First-principles data

C8H4Cl2N2 in C2/c, pressure: 2 GPa by rVV10 -> atomic volume 10.7 Å³ per atom; vs experiment: C8H4Cl2N2 (C2/c) at ambient pressure: volume = 12.25 Å³/atom (120 K, diffraction)